| crystal | space group | case | observed | functional | remark | result |
|---|---|---|---|---|---|---|
| rhombohedral Sb2 Se2 Te1 | R-3m | -2% strain applied along the [0001] axis | - | rev-vdW-DF2 | - | mean transverse normal strain 0.521 % |
| Li2PdF3Br | Amm2 | - | - | RPA@r2SCAN | doubtful: it includes the strain energy of another functional's geometry | formation enthalpy -1.87 eV/atom |
| rhombohedral Mo3 S8 Te1 | R-3m | - | - | r2SCAN+rVV10 | - | net magnetization 0.33 μB/atom |
| rhombohedral Cd1 S7 Zn6 | R3m | - | - | SevenNet-0 (machine-learned potential) | without LO-TO splitting | highest Γ-point phonon frequency 301 cm⁻¹ |
| monoclinic Cd3 S2 Sb3 Sc3 Se1 | Cm | - | - | DFT-LDA | - | atomic volume 29.1 A^3/atom |
| tetragonal Ba1 Ge2 Ni1 Sn1 | I4mm | - | - | DFT (PBEsol) | - | elastic stiffness constant C33 121.1 GPa; elastic stiffness constant C44 46.53 GPa; polarization-averaged intraband plasma energy 4.729 eV; Drude ħω_p (ab-plane component) 5.103 eV; Drude plasma frequency for light polarized along c 3.874 eV; ρ0λ averaged over transport directions 15.94 10⁻¹⁶ Ω m² |
| trigonal As2 B2 Ga1 N1 | P3m1 | under an applied pressure of 3 GPa | - | DFT-LDA | doubtful: the gap is so narrow that the bands may be crossed or inverted | computed band gap 0.07 eV |
| wurtzite beryllium sulfide | - | under an applied pressure of 4 GPa | - | DFT (PBEsol) | - | atomic volume 13.6 A^3/atom |
| monoclinic Al1 As1 B5 P5 | Pm | +1% strain applied along the [010] axis | - | r2SCAN meta-GGA | - | distance from phosphorus to the furthest atom in its first coordination sphere 2.265 Å; mean transverse normal strain -0.126 % |
| monoclinic ordered BeZn1.5Cd0.5SeTe2 | C2 | +2% strain applied along the [100] axis | - | PET-OMat-S (machine-learned potential) | without LO-TO splitting | highest Γ-point phonon frequency 446 cm⁻¹ |
| cubic Cu3 In1 | Pm-3m | - | - | PET-OMAD-S (machine-learned potential) | - | atomic volume 13.6 A^3/atom |
| trigonal C6 Mo1 Ru1 Si4 | P3m1 | - | - | HSE06 hybrid DFT | without LO-TO splitting | highest Γ-point phonon frequency 835 cm⁻¹ |
| trigonal silver gallium sulfide | P3m1 | - | AgGaS2 (I-42d): highest zone-centre phonon = 368 cm⁻¹ (a transverse E mode) | DFT (PBEsol) | without LO-TO splitting | highest Γ-point phonon frequency 367 cm⁻¹ |
| cubic B1 Lu2 | Fm-3m | - | - | HSE03 | without LO-TO splitting | highest Γ-point phonon frequency 365 cm⁻¹ |
| tetragonal Li3 O4 U1 | I4/mmm | +1% strain applied along the [100] axis | - | r2SCAN meta-GGA | - | net magnetization 0.12 μB/atom |
| MgZn3Te4 | P-4m2 | - | MgZn3Te4 (alloy, F-43m): band gap = 2.4 eV (UV-vis-NIR transmittance) | evGW@r2SCAN | - | computed smallest valence-to-conduction band gap at the same k-point 2.945 eV |
| Hf2TiTe6 | P-3m1 | +1% biaxial strain in the (0001) plane | - | r2SCAN+D3(BJ)-ATM | - | density of states within about 0.2 eV of the Fermi energy 0.273 states/eV per atom; elastic strain energy 1.891 meV per atom; average of the two in-plane principal stresses (tension taken as positive) 0.918 GPa |
| MgCdSeTe | R3m | at 4 GPa | - | r2SCANh | - | computed band gap 2.17 eV |
| SrRu2O6 | P-31m | - | highest zone-centre phonon = 632.5 cm⁻¹ (layered hexagonal, Ru honeycomb, powder, 300 K, polarized Raman) | DFT (PBEsol) | without LO-TO splitting | highest Γ-point phonon frequency 653 cm⁻¹ |
| trigonal silver phosphate | P-3m1 | - | - | DFT (PBEsol) | doubtful: the gap is so narrow that the bands may be crossed or inverted | computed smallest valence-to-conduction band gap at the same k-point 0.736 eV |
| triclinic Br2 Cl1 Y1 | P1 | at the lattice parameters of ScBr2Cl | - | HSE06+D3(BJ) | - | computed band gap 4.53 eV |
| CaSb2S4 | R-3m | - | - | PBEsol+D3 | - | electron effective mass 0.23 mₑ |
| Rb2ThAu2Te4 | C2/m | - | - | DFT (PBEsol) | doubtful | low-frequency dielectric constant 13.4 |
| rhombohedral Li4 Mg1 N2 | R-3m | - | - | DFT-LDA | - | atomic volume 10.4 A^3/atom |
| tetragonal Al1 Sc1 Zr2 | P4/mmm | - | - | r2SCAN meta-GGA | - | bulk elastic modulus 87 GPa |
| ZrTa3Si4Te4 | I4mm | -1.2% biaxial strain in the (001) plane | - | rVV10 | - | atomic volume 21.8 A^3/atom |
| Zn4SSe3 | P3m1 | - | - | RS-DDH | - | computed band gap 2.66 eV |
| trigonal Al1 Co2 Ga2 | P-3m1 | - | - | PET-OMat-S (machine-learned potential) | - | wavenumber of the lowest-lying optical phonon at the Brillouin zone centre (negative if imaginary) 146.9 cm⁻¹ |
| tetragonal Ta1 Ti1 W6 | P4/mmm | - | - | DFT (PBEsol) | - | formation enthalpy -0.09 eV/atom |
| cubic Ba1 F6 Te1 | Fm-3m | - | - | DFT (PBEsol) | - | computed smallest valence-to-conduction band gap at the same k-point 4.384 eV |
| hexagonal Pt2 Sc1 Sn1 | P63/mmc | - | - | DFT-LDA | - | density of states within about 0.2 eV of the Fermi energy 0.450 states/eV per atom |
| CsAgMgTe2 | I-4m2 | - | - | DFT (PBEsol) | - | computed smallest valence-to-conduction band gap at the same k-point 1.647 eV |